First-principles data

With r2SCAN+D3(BJ), we obtain for tetragonal ordered MgS<sub>0.8</sub>Te<sub>0.2</sub> (I-4m2) a V/N of 24 A^3/atom.
With r2SCAN, we obtain for orthorhombic Nb<sub>5</sub>Ag (Cmmm) a lattice parameter along the a axis of 4.687 Å, a b of 13.54 Å, a c lattice constant of 3.374 Å, a density of 8.878 g/cm^3, an average nearest-neighbor distance of 2.797 Å and a shortest Nb–neighbor distance in the first coordination shell of 2.775 Å.
Calculations on L12 Fe<sub>3</sub>Pt (Pm-3m) (+3% biaxial strain in the (111) plane) with PBEsol yield an average DOS within approximately ±0.2 eV of the Fermi level of 1.112 states/eV per atom, an average electron speed at the Fermi level of 2.993 10⁵ m/s, a spin polarization P close to the Fermi level of -53.98 %, a maximum spin magnetic moment on a single atom of 2.742 μB, a total energy per atom referenced to zero strain of 19.54 meV/atom and an avg. in-plane stress (+ = tension) of 7.478 GPa. When unstrained Fe3Pt (Pm-3m) is measured, the ordered moment is 2.7 μB (for Fe).
With PBEsol+D3(BJ), we obtain for orthorhombic Cs<sub>2</sub>P<sub>2</sub>SO<sub>5</sub> (Imm2) (remark: doubtful: the cell and its end members may not have kept one structure) a formation energy referenced to the Immm phases of CsPS<sub>3</sub> and CsPO<sub>3</sub> of 35.85 meV/atom.
Calculations on monoclinic La<sub>6</sub>Sb<sub>3</sub>Se<sub>2</sub>S (C2/m) (-3% uniaxial strain along [010]) with r2SCAN yield a V/N of 31 A^3/atom.
With PET-OMAD-S (machine-learned potential), we obtain for monoclinic K<sub>2</sub>YBiS<sub>4</sub> (P2/m) (+1.5% uniaxial strain along [100]) a V/N of 26 A^3/atom.
Calculations on trigonal K<sub>6</sub>OTe<sub>2</sub> (P-3m1) with PBEsol yield a stiffness matrix element C13 of 11.67 GPa, a stiffness matrix element C33 of 29.88 GPa, a stiffness matrix element C44 of 10.95 GPa, a polycrystalline Poisson's ratio ν (Hill average) of 0.243, a polycrystalline longitudinal sound velocity of 3.341 km s⁻¹ and a transverse sound velocity v<sub>t</sub> of the polycrystalline aggregate of 1.947 km s⁻¹.
Calculations on trigonal Ta<sub>2</sub>W<sub>3</sub>Mo<sub>4</sub> (P-3m1) with HSE06 (remark: doubtful: it includes the strain energy of another functional's geometry) yield a heat of formation of -0.1 eV atom⁻¹.
Calculations on rock-salt SrO (Fm-3m) with HSE06 yield a computed VBM–CBM gap of 4.8 eV. When it is measured, the band gap is 5.8 eV.
Calculations on delafossite PdCoO2 (R-3m) (+1.6% biaxial strain in the (10-10) plane, other dimensions held) with r2SCAN yield an average DOS within approximately ±0.2 eV of the Fermi level of 0.141 states/eV per atom, a total energy per atom referenced to zero strain of 9.377 meV/atom, an avg. in-plane stress (+ = tension) of 8.853 GPa and an average electron speed at the Fermi level of 5.475 10⁵ m/s.
With PBEsol, we obtain for hexagonal Mo<sub>4</sub>SnGeC<sub>2</sub> (P-6m2) (remark: without LO-TO splitting) an ω<sub>max</sub>(Γ) of 616 cm-1.
Calculations on TiMo7 (P4/mmm) (-2% biaxial strain in the (001) plane) with EAM (force field) yield a total energy per atom referenced to zero strain of 17.35 meV/atom and an avg. in-plane stress (+ = tension) of -8.835 GPa.
Calculations on trigonal Sn<sub>2</sub>PtSSe<sub>5</sub> (P3m1) (at 4 GPa) with r2SCAN+rVV10 (remark: without LO-TO splitting) yield an ω<sub>max</sub>(Γ) of 316 cm-1.
With PET-OMat-S (machine-learned potential), we obtain for trigonal Cd<sub>5</sub>HgSTe<sub>5</sub> (P3m1) a V/N of 35 A^3/atom.
Calculations on monoclinic Cs<sub>2</sub>Cd<sub>2</sub>SSe<sub>2</sub> (C2/m) (+1% biaxial strain in the (100) plane) with RS-DDH yield a computed lowest direct band-gap energy E<sub>dir</sub> of 2.866 eV.
Calculations on tetragonal Li<sub>8</sub>Al (I4/mmm) with r2SCAN (remark: without LO-TO splitting) yield an ω<sub>max</sub>(Γ) of 343 cm-1.